Computed values

WCr₂ (I4/mmm) by DFT (PBEsol) => a-axis lattice constant 2.946 Å, unit-cell parameter c 8.816 Å, crystal density 12.49 g/cc, mean NN distance 2.524 Å, minimum nearest-neighbour distance 2.498 Å
Ca₂MoO₅ (C2) by DFT (PBEsol) => bulk elastic modulus 80 GPa
CuAsSe₂ (Pna2₁), (100)-oriented surface, 7.6 Å thin film by HSE06 hybrid DFT => computed direct band gap 1.204 eV
NiCu2Sn4 (C2/m), (010) surface, 10.3 Å film by r2SCAN meta-GGA => N(E) within ~0.2 eV of EF 0.386 states/eV per atom
ordered Hg₀.₂Zn₀.₈Te (I4̄m2) by WC => effective mass of electrons 0.06 mₑ
perovskite YGaO₃ (Pnma), point defect Se_O (4-fold site), on 1 of 24 sublattice sites by optB86b-vdW (remark: doubtful: it includes the strain energy of another functional's geometry) => energy of substitution 6.1 eV
Ge₉C (R3m) by DFT (PBEsol) (remark: without LO-TO splitting) => maximum zone-center phonon frequency (no LO-TO splitting) 620 1/cm
La2Pd3Zn6 (P-62m), (10-10) surface, 13.2 Å film by HISS (remark: doubtful) => N(E) within ~0.2 eV of EF 0.390 states/eV per atom
Hf2V3Rh (R-3m), Zr substituting for Hf, 1 in 8 by optB86b-vdW (remark: doubtful: the average over energy may be far from the value at the Fermi level itself, and can even change the other way) => N(E) within ~0.4 eV of EF 0.964 states/eV per atom
NbCo₃ (Pmmn), (100)-oriented surface, 8.2 Å thin film by DFT (PBEsol) => largest on-site spin moment 1.130 Bohr magnetons
ordered Sn₀.₅Ge₀.₂₅Si₀.₂₅ (I2₁2₁2₁) by DFT-LDA (remark: doubtful: it includes the strain energy of another functional's geometry) => E_form 0.1 eV per atom
WZn₆ (Fm3̄m), point defect Cr_W, on 1 of 4 sublattice sites by HSE06 hybrid DFT (remark: doubtful) => energy of substitution -0.1 eV
CoAgAl₃ (P3m1), point defect Ga_Al (8-fold site), on 1 of 18 sublattice sites by PET-OMAD-S (machine-learned potential) => energy of substitution 0.2 eV
YCuO₃ (Pbcm), point defect Ag_Cu, on 1 of 8 sublattice sites by HSE06 hybrid DFT => a-axis lattice constant 3.755 Å, unit cell dimension b 12.26 Å, unit-cell parameter c 5.287 Å, mean distance between the dopant and its 4 nearest neighbours 1.955 Å, volumetric strain based on volume per atom 1.145 %
Fe4Co2SnSi (P-4m2) by r2SCAN meta-GGA => a-axis lattice constant 4.064 Å, unit-cell parameter c 5.854 Å
KTaN₂ (I4̄2d) by DFT (PBEsol) => bulk elastic modulus 57 GPa
Ru₃CuAl₄ (Pmmm), neutral point defect V_Ru (14-fold site), 32-site supercell by r2SCAN+SOC => N(E) within ~0.4 eV of EF 0.324 states/eV per atom
Ba₄Y₄Sb₃As (Amm2) by vdW-DF-C09 (remark: doubtful: it includes the strain energy of another functional's geometry) => E_form -0.9 eV per atom
ilmenite-type ZnSnO3 (R-3), Co substituting for Zn, 25% Co by r2SCAN meta-GGA (remark: doubtful) => computed largest Eg near the Fermi energy 0.706 eV [expt.: undoped ZnSnO3 (R-3): band gap 3.7 eV (powder, optical absorption)]
Hf₂ZrTiO₈ (P4̄2m), neutral point defect Zrᵢ, 24-atom supercell, elemental reference states by HSE06 hybrid DFT (remark: doubtful: it includes the strain energy of another functional's geometry) => ΔEf 1.3 eV
Zr3In2Ga (P4/mmm) by PET-OMAD-S (machine-learned potential) => Hill shear modulus 48.06 GPa, VRH-averaged elastic modulus E 124.5 GPa, elastic constant C11 163.4 GPa, elastic constant C12 63.80 GPa, elastic constant C13 77.29 GPa, elastic constant C33 151.6 GPa
TaOI₂ (C2/m), isolated sheet, layer count 2 by DFT-LDA (remark: doubtful) => directionally averaged hole effective mass (harmonic mean) 0.966 mₑ
Ca₂SiTeSe₃ (Amm2) by mBEEF => computed band-gap energy 0.6 eV
Ru₄Pt (P6₃/mmc), (101̄0)-oriented surface, 4.7 Å thin film by HSE06 hybrid DFT => work function 5.1 eV